First-principles data

When Cs<sub>2</sub>ReF<sub>6</sub> (cesium hexafluororhenate(IV)) (space group P-3m1) (ε<sub>biax</sub> = -0.75% in the (0001) plane) is calculated with DFT-PBEsol, the maximum local spin moment is 2.455 μB, the strain energy is 0.539 meV/atom and the mean in-plane stress (negative in compression) is -0.357 GPa. We ran DFT-HSE06 on Al<sub>4</sub>Ni<sub>5</sub>W (space group P4/mmm) (ε<sub>biax</sub> = +3% in the (001) plane) (remark: doubtful) and found that its strain energy is 10.76 meV/atom. We ran DFT-PBEsol on B<sub>2</sub>CS (space group I-42d) and found that its hole effective mass (harmonic mean over directions) is 0.334 m_e. We ran DFT-r2SCAN on CrMoW (space group P-4m2) and found that its volume is 15 Å³ per atom. We ran DFT-r2SCAN on Ca<sub>3</sub>InNSb<sub>2</sub> (space group Immm) and found that its unit cell dimension a is 4.619 Å, its lattice parameter b is 4.739 Å, its lattice constant c is 15.96 Å, its D<sub>calc</sub> is 4.682 g/cm³ and its mean nearest-neighbour distance is 2.631 Å. We ran PET-OMat-S (machine-learned potential) on W2Co3PtNi2 (space group Pmm2) (-0.75% uniaxial strain along [001]) and found that its strain energy is 0.509 meV/atom and its uniaxial tensile stress (negative in compression) is -1.829 GPa. We ran r2SCAN+rVV10 on α-PbO (space group P4/nmm) (+2.25% shear strain between [100] and [001]) and found that its hole effective mass (harmonic mean over directions) is 2.671 m_e, its strain energy is 0.670 meV/atom and its shearing stress (τ) is 0.481 GPa. We ran WC on O<sub>8</sub>Ti<sub>3</sub>Zr (space group Pm) (uniaxial [010] strain of +2.4%, laterally clamped) and found that its calculated direct gap E<sub>g</sub>,dir is 2.514 eV. When As<sub>2</sub>Cs<sub>2</sub>Pt (space group Cmcm) is calculated with DFT-HSE06, the calculated band gap is 1.5 eV. We ran MS-PBEl on Fe<sub>3</sub>GaTl<sub>2</sub> (space group P4/mmm) and found that its maximum local spin moment is 2.561 μB. We ran AM05 on AlAsInP (space group Pmm2) (under 6 GPa pressure) and found that its CBM effective mass is 0.29 m_e. When SnGe2SeTe2 (space group I4/mmm) is calculated with PET-OMat-S (machine-learned potential), the volume is 27 Å³ per atom. We ran MACE-MPA-0 (machine-learned potential) on CdHfSiO5 (space group C2/c) and found that its volume is 13 Å³ per atom. When HgS<sub>2</sub>Se<sub>3</sub>Zn<sub>4</sub> (space group R3m) is calculated with SevenNet-l3i5 (machine-learned potential), the elastic stiffness c44 is 17.00 GPa, the Poisson's ratio from the Hill-averaged bulk and shear moduli is 0.348, the isotropic aggregate V<sub>P</sub> is 3.978 km/s, the isotropic aggregate V<sub>S</sub> is 1.922 km/s and the elastic Debye temperature θ<sub>D</sub> is 224.3 K. When SiSe (silicon monoselenide) (space group P6<sub>3</sub>mc) is calculated with DFT (LDA), the volume is 25 Å³ per atom. When Ge<sub>2</sub>NbSi<sub>2</sub>Ti (space group F222) is calculated with PET-OMat-S (machine-learned potential), the K<sub>0</sub> is 143 GPa. We ran DFT-PBEsol on CdHgOTe (space group P-4) (ε<sub>biax</sub> = +0.75% in the (001) plane) and found that its strain energy is 0.215 meV/atom and its mean in-plane stress (negative in compression) is 0.206 GPa. When FeMnMoZn (space group F-43m) (ε<sub>biax</sub> = -1.5% in the (001) plane) is calculated with PBEsol+SOC, the average DOS within approximately ±0.2 eV of the Fermi level is 0.942 states/eV per atom, the maximum local spin moment is 0.702 μB and the maximum absolute local orbital moment is 0.023 μB. When O<sub>8</sub>Pb<sub>5</sub>Sn<sub>3</sub> (space group Cm) is calculated with MACE-MPA-0 (machine-learned potential), the enthalpy of formation is -1.3 eV/atom. When AgO<sub>8</sub>P<sub>3</sub> (space group C2/m) is calculated with DD-r2SCANH, the calculated direct gap E<sub>g</sub>,dir is 6.790 eV and the median of the energy distribution of optical transitions is 16.50 eV. As measured, unstrained Cl4O2PuRb2 (C2/m) has a volume of 26.12 Å³/atom (100 K, diffraction). We ran mBEEF on Cl<sub>4</sub>O<sub>2</sub>PuRb<sub>2</sub> (space group C2/m) (ε<sub>biax</sub> = +1.6% in the (001) plane) and found that its volume is 28 Å³ per atom. When Mo4Ru3Ni3 (space group P3m1) is calculated with MS0 (remark: doubtful: it includes the strain energy of another functional's geometry), the enthalpy of formation is 0.3 eV/atom. When RbLiSnF6 (space group P312) is calculated with MS2 (remark: doubtful: it includes the strain energy of another functional's geometry), the enthalpy of formation is -2.7 eV/atom. When C<sub>4</sub>H<sub>12</sub>CdI<sub>2</sub>N<sub>4</sub>Se<sub>4</sub> (space group Fdd2) is calculated with DD-r2SCANH, the calculated band gap is 4.1 eV. We ran r2SCAN+rVV10 on C<sub>4</sub>N<sub>5</sub>Se<sub>3</sub> (space group P-1) (+2% (001) biaxial strain, out-of-plane dimension fixed) and found that its calculated band gap is 0.0 eV. When InFeGaF6 (space group C2) is calculated with DFT-PBEsol (remark: without LO-TO splitting), the highest optical phonon frequency at Γ is 482 cm-1. We ran DFT-r2SCAN on FeGeSm (space group P4/nmm) and found that its average DOS within approximately ±0.2 eV of the Fermi level is 2.023 states/eV per atom, its near-E<sub>F</sub> spin polarization is 35.50 % and its maximum local spin moment is 5.405 μB. We ran r2SCAN+rVV10 on SnGe2S3 (space group P21/m) (remark: doubtful: the gap is so narrow that the bands may be inverted) and found that its hole effective mass (harmonic mean over directions) is 0.242 m_e. When Ta3Nb4C2N5 (space group R3m) (at 8 GPa) is calculated with DFT-r2SCAN, the volumetric strain is -2.393 %. When NbZr3Se6Te2 (space group P3m1) is calculated with optPBE-vdW, the volume is 27 Å³ per atom. We ran DFT-HSE06 on Cu4ZnHgSn2Se6Te2 (space group Cm) (+1.5% uniaxial strain along [010]) and found that its calculated direct gap E<sub>g</sub>,dir is 0.415 eV. When MnTiF<sub>6</sub> (manganese fluorotitanate) (space group P-1) is calculated with HSEsol (remark: doubtful), the hole effective mass (harmonic mean over directions) is 1.511 m_e.